Ni3PtPd2Ge2Si [Pm, No. 6] / RPBE / ΔHf: -0.44 eV atom⁻¹
TaNbC2 [C2/m] / DFT (r2SCAN) / shortest interatomic distance: 2.223 Å
VMoS2Se2 [P3m1, No. 156] / WC / near-Fermi-level density of states (DOS, window half-width ≈ 0.4 eV): 0.313 states/eV per atom / spin polarization around the Fermi energy: -19.71 % / max. atomic spin moment ms: 0.655 μ_B
ZnMgSe2 [P3m1, No. 156] / AM05 / cell volume per atom: 25.2 Å^3/atom
Hf2CSn MAX phase, neutral Sn monovacancy, 32 atoms per supercell, pure elements as reference / SevenNet-0 (machine-learned potential) / formation energy E_f: 1.44 eV
PdW3Ge2Si3 [Fmm2, No. 42] / TPSS / near-Fermi-level density of states (DOS, window half-width ≈ 0.4 eV): 0.538 states/eV per atom
cubic cesium lead tribromide / DFT (PBEsol) / cell volume per atom: 40.4 Å^3/atom [expt.: volume 40.45 Å³/atom (diffraction)]
GaCuSTe [Pm, No. 6] / r²SCAN+D3(BJ) / near-Fermi-level density of states (DOS, window half-width ≈ 0.2 eV): 0.451 states/eV per atom